Computed values

Formula; Space group; Case; Theory; Remark; Result; experiment
MoPt3; Pm-3m; -; TM; -; "density of electronic states g(E) within roughly 0.2 eV on either side of the Fermi level 0.894 states/eV per atom; mean Fermi velocity ⟨vF⟩ 3.487 10⁵ m/s; spin polarisation of the electronic states near the Fermi level 39.81 %; largest local spin magnetic moment μ_spin 1.409 μ_B"; -
LaMnSi3; I4mm, no. 107; -; HSE12s; -; "density of electronic states g(E) within roughly 0.2 eV on either side of the Fermi level 0.297 states/eV per atom; stiffness matrix element C11 218.8 GPa; stiffness matrix element C12 49.00 GPa; stiffness matrix element C13 61.37 GPa; stiffness matrix element C33 180.7 GPa; stiffness matrix element C44 -62.86 GPa"; -
HfZr3Br8; R3m, no. 160; -; r²SCAN+D3(BJ); -; electron band mass 0.61 mₑ; -
NbW; Fd-3m; -; PET-OMAD-S (machine-learned potential); -; average volume per atom 16.5 Å3/atom; -
PbZn4SSe4; R3m, no. 160; -; MACE-MPA-0 (machine-learned potential); without LO-TO splitting; maximum zone-center phonon frequency (no LO-TO splitting) 281 cm-1; -
LaNi2Si; Pmmn; -; HSE06; -; E_form -0.66 eV per atom; -
AuNiSn; P4/nmm, no. 129; -; SCAN; -; density of electronic states g(E) within roughly 0.2 eV on either side of the Fermi level 0.593 states/eV per atom; -
NbRuRhCu; Pmmm, no. 47; same cell size and shape as NbRuNiCu; r²SCAN; without LO-TO splitting; maximum zone-center phonon frequency (no LO-TO splitting) 266 cm-1; -
α′-Ag3In; Pm-3m; -; PET-MAD-S 1.6 (machine-learned potential); -; average volume per atom 18.4 Å3/atom; volume 17.79 Å³/atom (diffraction)
SrLaNO; R3m, no. 160; -; RS-DDH; -; theoretical band gap 2.97 eV; -
alpha-Bi2O3; P21/c; at 10 GPa; PET-OMat-S (machine-learned potential); -; average volume per atom 15.1 Å3/atom; Bi2O3 (P21/c) at ambient pressure: volume 16.51 Å³/atom (diffraction)
NbAl3; P4/mmm, no. 123; -; AM05; -; average volume per atom 16.4 Å3/atom; -
Sc4GeSe2O; P2/m; -; r²SCAN; without LO-TO splitting; maximum zone-center phonon frequency (no LO-TO splitting) 327 cm-1; -
zinc-blende ZnS; -; -1% (111) biaxial strain; r²SCAN; -; theoretical lowest direct band-gap energy E_dir 2.746 eV; unstrained ZnS (zincblende, F-43m): band gap 3.7 eV (300 K)
CaMgNi4; F-43m; -; HSE06; -; lowest ω_opt(Γ) (< 0 if imaginary) 147.1 cm-1; -
TiTa2W3; Amm2, no. 38; -; PET-MAD-S 1.6 (machine-learned potential); -; average volume per atom 16.7 Å3/atom; -
In2Si4O11; P-1; -; rVV10; without LO-TO splitting; maximum zone-center phonon frequency (no LO-TO splitting) 1011 cm-1; -
CdPb2As2; R-3m, no. 166; same cell size and shape as CdSn2As2; LDA; -; density of electronic states g(E) within roughly 0.2 eV on either side of the Fermi level 0.248 states/eV per atom; -
AgInSb; Fmmm; -; vdW-DF-C09; -; E_form 0.06 eV per atom; -
KSr4; R-3m, no. 166; -; GGA-PBEsol; -; average volume per atom 54.6 Å3/atom; -
Zr2PdSi2; Immm, no. 71; -; GGA-PBEsol; without LO-TO splitting; maximum zone-center phonon frequency (no LO-TO splitting) 443 cm-1; -
HgCN2; P2_1/c, no. 14; under uniaxial strain of -1.2% in the [001] direction; r²SCAN+rVV10; -; average volume per atom 14.9 Å3/atom; unstrained HgCN2 (P21/c): volume 15.25 Å³/atom (diffraction)
BaB2ZrS3O3; P1, no. 1; -; HSE06; -; theoretical band gap 3.37 eV; -
Au3Cu; Pmm2, no. 25; -; PET-MAD-S 1.6 (machine-learned potential); -; average volume per atom 16.4 Å3/atom; Au3Cu (Pm-3m): volume 15.76 Å³/atom (diffraction)
HgTl2PbBr4; C2/m, no. 12; -; r²SCAN; -; E_form -0.97 eV per atom; -
SiS2; Cc, no. 9; -; GGA-PBEsol; -; bulk modulus B 26 GPa; -
Ca2SSe; R3m, no. 160; same cell size and shape as Sr2SSe; DD-PBE0; -; theoretical band gap 3.48 eV; -
Ti2AlSn; I-4m2, no. 119; -; GGA-PBEsol; without LO-TO splitting; maximum zone-center phonon frequency (no LO-TO splitting) 317 cm-1; -
Cd2GeSe4; I-42m, no. 121; under biaxial strain of +2.4% in the (001) plane, other dimensions fixed; GGA-PBEsol; -; "strain-induced change in total energy 5.592 meV atom⁻¹; mean biaxial stress (tension positive) 1.292 GPa"; -
TaNiSi; F-43m, no. 216; -2% (001) biaxial strain; r²SCAN; doubtful; resistivity ρ at 300 K 68.4 micro-ohm cm; -
Sr2CaBN3; P4/mmm; -; GGA-PBEsol; doubtful; "mean high-frequency relative permittivity 5.955; direction-averaged n(0) 2.440"; -
CaPd2AsP3; Imm2, no. 44; under biaxial strain of +2.4% in the (001) plane, other dimensions fixed; r²SCAN; without LO-TO splitting; maximum zone-center phonon frequency (no LO-TO splitting) 464 cm-1; -